formula  space group  functional  remark  result  experimental value
Cr2F11K4Mg  P4/mmm, no. 123  r2SCAN+U  the magnetic order is undecided  largest atomic moment 2.87 μB; magnetisation 0.31 T; lead of parallel spins over the best other order 0.0 meV per magnetic atom  -
Ba2CuIrO6  I4/mmm, no. 139  r2SCAN  -  largest atomic moment 1.10 μB; magnetisation 0.00 T; lead of parallel spins over the best other order -12.9 meV per magnetic atom  -
CrNi2O6Os  R3, no. 146  r2SCAN+U  the magnetic order is undecided  largest atomic moment 2.34 μB; magnetisation 0.46 T  -
Gd2Sb  I4/mmm  r2SCAN  -  largest atomic moment 7.64 μB; magnetisation 2.14 T; size of the spin polarisation at Fermi level 13 %; lead of parallel spins over the best other order 70 meV per magnetic atom  -
CuNi2O3  C2/m, no. 12  r2SCAN  -  largest atomic moment 1.57 μB; magnetisation 0.00 T  -
Co4NiY  P-6m2, no. 187  r2SCAN  -  largest atomic moment 1.86 μB; magnetisation 0.95 T; size of the spin polarisation at Fermi level 57 %; lead of parallel spins over the best other order 67.3 meV per magnetic atom  -
TiF2  P42/mnm  r2SCAN+U  -  largest atomic moment 1.40 μB; magnetisation 0.00 T; lead of parallel spins over the best other order -1.5 meV per magnetic atom  -
Fe5Zr  P6/mmm, no. 191  r2SCAN  -  largest atomic moment 2.65 μB; magnetisation 1.59 T; size of the spin polarisation at Fermi level 30 %; lead of parallel spins over the best other order 135 meV per magnetic atom  -
As2CrK3  Ibam, no. 72  r2SCAN  -  largest atomic moment 3.17 μB; magnetisation 0.18 T; size of the spin polarisation at Fermi level 100 %; lead of parallel spins over the best other order 5 meV per magnetic atom  -
Mo4O13Sr3  I4/mmm, no. 139  r2SCAN  -  largest atomic moment 0.37 μB; magnetisation 0.00 T; size of the spin polarisation at Fermi level 0.0 %; lead of parallel spins over the best other order -18 meV per magnetic atom  -
As2K2Ni3O10  R-3m, no. 166  r2SCAN+U  the magnetic order is undecided  largest atomic moment 1.40 μB; magnetisation 0.08 T; size of the spin polarisation at Fermi level 59 %; lead of parallel spins over the best other order -4 meV per magnetic atom  -
Ni6PbY12  Im-3, no. 204  r2SCAN  -  largest atomic moment 0.09 μB; magnetisation 0.05 T; size of the spin polarisation at Fermi level 15 %; lead of parallel spins over the best other order 7 meV per magnetic atom  -
Mn2CoGa  Ama2  r2SCAN  -  largest atomic moment 3.50 μB; magnetisation 0.00 T; size of the spin polarisation at Fermi level 0.0 %; lead of parallel spins over the best other order -36 meV per magnetic atom  Mn2CoGa (F-43m): saturation moment per atom = 0.5125 μB (polycrystal, 5 K, SQUID VSM magnetisation)
Ca2IrNiO6  P21/c, no. 14  r2SCAN  -  largest atomic moment 1.46 μB  -
FeGe2Sc5  I4/mcm, no. 140  PBEsol  the magnetic order is undecided  largest atomic moment 0.83 μB; magnetisation 0.01 T; size of the spin polarisation at Fermi level 7 %; lead of parallel spins over the best other order 4 meV per magnetic atom  -
F6KLi2Mn  P-3, no. 147  r2SCAN+U  the magnetic order is undecided  largest atomic moment 4.31 μB; magnetisation 0.41 T; lead of parallel spins over the best other order 0.0 meV per magnetic atom  -